Calculations on monoclinic LaGe2TaO6 in C2/m with MACE-MPA-0 (machine-learned potential) yield a heat of formation of -2.36 eV atom⁻¹.

With PET-OMat-S (machine-learned potential), we obtain for monoclinic TiZrGe2Si2 in C2 (+3% biaxial strain in the (001) plane) a volume per atom of 17.3 Å3/atom.

Calculations on tetragonal CdCo2La2 in P4/mbm with DFT (PBE) yield a heat of formation of -0.12 eV atom⁻¹.

With SevenNet-l3i5 (machine-learned potential), we obtain for trigonal WZrN2 in P-3m1 a c44 of 102.9 GPa.

Calculations on rhombohedral Al2BiScO6 in R3 with GW (G0W0 from PBE) yield a calculated band gap of 4.33 eV.

With DFT (PBEsol), we obtain for rhombohedral AlFeBi2O6 in R-3 a highest spin magnetic moment among all atomic sites of 3.942 Bohr magnetons.

With DFT (PBEsol), we obtain for orthorhombic HInO2 in Pmn21 (+3% uniaxial strain along [001]) a volume per atom of 10.1 Å3/atom. Experimentally, unstrained HInO2 (Pmn21) has a volume of 9.80 Å³/atom (diffraction).

Calculations on orthorhombic W2Ti in Fmmm with DFT (PBE) yield an electronic DOS in a window of about ±0.2 eV centered on the Fermi energy of 1.006 states/eV per atom and an average Fermi velocity of 4.441 10⁵ m/s.

With DFT (PBEsol), we obtain for monoclinic GeSiO4 in P2 (-1% uniaxial strain along [001]) an average electron effective mass of 0.51 m_0.

Calculations on hexagonal Co4LuB in P6/mmm with DFT-LDA yield an electronic DOS in a window of about ±0.4 eV centered on the Fermi energy of 1.199 states/eV per atom, a spin polarisation near the Fermi level of -41.03 % and a highest spin magnetic moment among all atomic sites of 1.371 Bohr magnetons.

Calculations on a free-standing 2D crystal of GST124 (GeSb2Te4) with hybrid DFT (HSE06) yield a calculated band gap of 0.63 eV.

With PET-OMAD-S (machine-learned potential), we obtain for tetragonal GaScLaN3 in I4mm a lowest q = 0 optical phonon frequency ν_opt (minus sign if imaginary) of -177.1 cm⁻¹.